{"compound": "CuHg2AlTe4", "space_group": "Pmn21", "method": "DFT (r2SCAN)", "net spin moment [μ_B/atom]": 0.00}
{"compound": "monoclinic Au₆Sn₇Si₃P₁₂", "space_group": "C2, No. 5", "method": "phonons at Γ and the response to a field (r²SCAN+rVV10)", "total (electronic + ionic) dielectric constant passed to AMSET": 31.4, "effective energy of the polar optical phonons [meV]": 11}
{"compound": "monoclinic magnesium tin nitride (MgSnN₂)", "space_group": "P2₁/c, No. 14", "method": "hybrid DFT (HSE06)", "calculated minimum vertical gap between the valence and conduction bands [eV]": 2.21, "D_calc [g/cm³]": 4.90, "E_hull (compound itself excluded from the hull) [meV per atom]": 58, "measured": "MgSnN2 (alloy, Fm-3m): band gap 2.3 eV"}
{"compound": "monoclinic sodium niobium oxide (Na₃NbO₄)", "space_group": "P2/c, No. 13", "method": "hybrid DFT (HSE06)", "wavenumber of the strongest Raman band above 50 cm⁻¹ at the HSE06 level [cm^-1]": 766, "HSE06 differential Raman cross section per unit volume of the most intense peak above 50 cm⁻¹ [10⁻⁹ per cm and steradian]": 125.0, "HSE06 differential Raman cross section per unit volume summed over all non-LO lines above 50 cm⁻¹ [10⁻⁹ per cm and steradian]": 454.8, "strongest-peak-to-total Raman area ratio A_peak/A_total (HSE06) [%]": 27, "maximum phonon frequency ω_max at Γ (HSE06, no NAC) [cm^-1]": 766}
{"compound": "monoclinic magnesium aluminum telluride (Mg₄Al₂Te₇)", "space_group": "Cc, No. 9", "method": "DFT (r2SCAN)", "shear elastic modulus [GPa]": 14, "Young modulus [GPa]": 37}
{"compound": "tetragonal barium strontium titanium oxide (BaSr₂TiO₅)", "space_group": "P4/ncc, No. 130", "method": "DFT (r2SCAN)", "net spin moment [μ_B/atom]": 0.00}
{"compound": "trigonal Sn₃AsTe₂", "space_group": "P3̄m1, No. 164", "system": "(0001) facet", "method": "DFT (PBEsol)", "electron work function [eV]": 4.29}
{"compound": "tetragonal In₂SeS₂", "space_group": "I4₁md, No. 109", "method": "r²SCAN+rVV10", "V/N [Å3/atom]": 30.2}
{"compound": "monoclinic sodium nickel titanium oxide (Na₂NiTiO₄)", "space_group": "P2/m, No. 10", "method": "HSE06, on the structure from r²SCAN", "electronic part of the relative permittivity (εel)": 3.92}
{"compound": "monoclinic BaCa₂MgCd₅AsP₅", "space_group": "Cm, No. 8", "method": "DFT (r2SCAN)", "ΔHf [eV/atom]": -0.79}
{"compound": "LuBiTeO6", "space_group": "P212121", "method": "DFT (r2SCAN)", "V/N [Å3/atom]": 13.4}
{"compound": "tetragonal niobium vanadium technetium oxide (Nb₁₇V₆Tc₈O₁₆)", "space_group": "I4/mmm, No. 139", "method": "DFT (r2SCAN)", "shear elastic modulus [GPa]": 144, "Young modulus [GPa]": 365}
{"compound": "NaAgSe2", "space_group": "C2/m", "system": "(11-2) surface", "method": "r²SCAN+rVV10", "remark": "perhaps lowered by a distortion", "surface energy [J/m²]": 0.39}
{"compound": "SnP2", "space_group": "P-421m", "method": "hybrid DFT (HSE06)", "calculated minimum vertical gap between the valence and conduction bands [eV]": 1.90, "D_calc [g/cm³]": 4.32}
{"compound": "tetragonal Ba₂PbInTi₂Nb₂O₁₂", "space_group": "P4̄m2, No. 115", "method": "DFT (r2SCAN)", "ΔHf [eV/atom]": -2.83}
{"compound": "Pd2Ga2Al", "space_group": "P-3m1", "method": "DFT (r2SCAN)", "shear elastic modulus [GPa]": 52, "Young modulus [GPa]": 138}
{"compound": "hexagonal potassium tin antimonide (KSnSb)", "space_group": "P6₃mc, No. 186", "method": "DD-RSH-CAM with spin-orbit coupling", "calculated DD-RSH-CAM minimum direct gap minus fundamental gap [eV]": 0.09}
{"compound": "monoclinic neodymium lutetium scandium oxide (NdLuSc₂O₆)", "space_group": "P2₁/m, No. 11", "method": "DD-RSH-CAM", "remark": "4f levels left out", "calculated band-gap energy [eV]": 7.44}
{"compound": "monoclinic Ni₂ScIn₂SnO₈", "space_group": "C2/m, No. 12", "method": "DFT (r2SCAN)", "ΔHf [eV/atom]": -1.88}
{"compound": "monoclinic Na₈Pd₄TeS₇", "space_group": "Cm, No. 8", "method": "HSE06 with spin-orbit coupling", "HSE06 spin-splitting energy ΔE at the CBM [meV]": 4, "valence-band-edge valley splitting calculated with HSE06 [meV]": 0.000, "difference between the minimum direct gap and the fundamental gap (HSE06+SOC) [eV]": 1.00}
{"compound": "tetragonal Zr₅Cu₄ intermetallic", "space_group": "I4/mmm, No. 139", "system": "(112) facet", "method": "DFT (r2SCAN)", "surface energy [J/m²]": 1.82}
{"compound": "monoclinic La₃BiThO₄Te", "space_group": "Pm, No. 6", "method": "hybrid DFT (HSE06)", "calculated minimum vertical gap between the valence and conduction bands [eV]": 0.95, "D_calc [g/cm³]": 7.89}
{"compound": "monoclinic tin tungsten oxide (SnWO₄)", "space_group": "C2/c, No. 15", "method": "hybrid DFT (HSE06)", "calculated band-gap energy [eV]": 3.42, "measured": "SnWO4 (β, P213): optical gap 2.91 eV (powder, microcubes)"}
{"compound": "monoclinic GaPSe₂S₂", "space_group": "C2, No. 5", "method": "r²SCAN+rVV10", "ΔHf [eV/atom]": -0.43}
{"compound": "hexagonal thallium strontium silver telluride (TlSr₆Ag₃Te₁₄)", "space_group": "P6₃/mcm, No. 193", "method": "r²SCAN+rVV10", "shear elastic modulus [GPa]": 19, "Young modulus [GPa]": 49}
{"compound": "monoclinic manganese iron arsenide (Mn₅FeAs₄)", "space_group": "C2/m, No. 12", "method": "DFT (r2SCAN)", "calculated band-gap energy [eV]": 0.00}
{"compound": "trigonal mercury oxide (Hg₂O)", "space_group": "P3₁21, No. 152", "method": "r²SCAN+D4", "D_calc [g/cm³]": 12.06, "E_hull (compound itself excluded from the hull) [meV per atom]": 8}
{"compound": "triclinic yttrium zirconium tungsten nitride (Y₇ZrW₄N₁₆)", "space_group": "P1̄, No. 2", "method": "DFT (r2SCAN)", "D_calc [g/cm³]": 6.53, "cohesive energy [eV/atom]": 6.58}
{"compound": "trigonal TiHg₂ intermetallic", "space_group": "P3̄m1, No. 164", "method": "optB86b-vdW", "V/N [Å3/atom]": 19.5}
{"compound": "monoclinic rubidium bismuth molybdenum oxide (RbBiMo₂O₈)", "space_group": "P2₁/c, No. 14", "system": "(011) facet", "method": "DFT (r2SCAN)", "surface energy [J/m²]": 0.34}
{"compound": "tetragonal Y₂BC₂", "space_group": "I4/mmm, No. 139", "method": "DFT (PBEsol)", "net spin moment [μ_B/atom]": 0.00}
{"compound": "cubic Sc₃BSb", "space_group": "Pm3̄m, No. 221", "method": "DFT (r2SCAN)", "bulk modulus B0 [GPa]": 88}